DFT results

* InCu2La (Fm-3m, No. 225), -4.5% uniaxial deformation along [111]: DFT (LDA) volume 18.6 Å³ per atom [measured: unstrained InCu2La (Fm-3m): volume = 20.04 Å³/atom (diffraction)]
* Nb2HfCN2 (Immm, No. 71): PET-OMat-S (machine-learned potential) volume 11.5 Å³ per atom
* GaLi (Fd-3m, No. 227): DFT-r2SCAN volume 14.7 Å³ per atom [measured: volume = 14.67 Å³/atom (diffraction)]
* w-boron nitride: PBE+D3(BJ)-ATM volume 5.9 Å³ per atom [measured: BN (F-43m): volume = 5.91 Å³/atom (diffraction)]
* ZrZn3Cs2F12 (R-3m, No. 166), +2.4% equibiaxial strain in (0001): DFT-r2SCAN volume 17.5 Å³ per atom
* Ti (P6/mmm): DFT (LDA) volume 15.8 Å³ per atom [measured: Ti (P63/mmc): volume = 17.64 Å³/atom (diffraction)]
* ordered InSe0.5S0.5 (C2/m, No. 12): PET-OMat-S+D3(BJ) (machine-learned potential) volume 27.9 Å³ per atom
* chromium sulfur bromide (CrSBr) (Pmmn, No. 59), -1.6% uniaxial deformation along [001]: DFT (LDA) volume 20.6 Å³ per atom
* Zn3Ti2Sb4 (P-43m, No. 215), at a pressure of 1 GPa: SevenNet-l3i5 (machine-learned potential) volume 26.2 Å³ per atom
* Ta3Al3C5 (P63/mmc): SevenNet-0 (machine-learned potential) volume 11.5 Å³ per atom
* SnCoAg2 (Pmm2, No. 25): DFT-PBE volume 17.5 Å³ per atom
* MoTi3S8 (P-6m2, No. 187): PBE+D3(BJ) volume 18.0 Å³ per atom
* SnZnLi2S4 (I-4, No. 82): DFT-PBE volume 21.9 Å³ per atom
* Al3Cu2Ru (Fmm2, No. 42): MACE-MPA-0 (machine-learned potential) volume 13.9 Å³ per atom
* Ti3TaSi4 (Pmmm, No. 47), -1% uniaxial deformation along [001]: PET-MAD-S 1.6 (machine-learned potential) volume 14.7 Å³ per atom
* Nb2SrC2 (P2/m, No. 10), +2% equibiaxial strain in (010): DFT-r2SCAN volume 18.1 Å³ per atom
* ferruccite (NaBF4) (Cmcm), +0.5% biaxial strain in the (100) plane: DFT-PBEsol volume 12.1 Å³ per atom [measured: unstrained NaBF4 (Cmcm): volume = 12.11 Å³/atom (diffraction)]
* wurtzite ZnO (P63mc): vdW-DF-cx volume 12.1 Å³ per atom [measured: volume = 11.80 Å³/atom (diffraction)]
* BST50 (BaSrTi2O6) (P4/mmm, No. 123), +1.5% equibiaxial strain in (100): DFT-PBEsol volume 12.4 Å³ per atom
* RhNaGe3 (I4mm, No. 107): DFT-PBEsol volume 19.1 Å³ per atom
* SnInLiSb2 (P-4m2, No. 115): DFT-PBE volume 34.4 Å³ per atom
* Au2In (P63/mmc): SevenNet-l3i5 (machine-learned potential) volume 19.7 Å³ per atom
* YCaPS (P4/mmm, No. 123): TPSS volume 23.0 Å³ per atom
* titania-B, +3.6% uniaxial deformation along [001]: DFT-PBE volume 12.4 Å³ per atom [measured: unstrained TiO2 (P42/mnm): volume = 10.40 Å³/atom (diffraction)]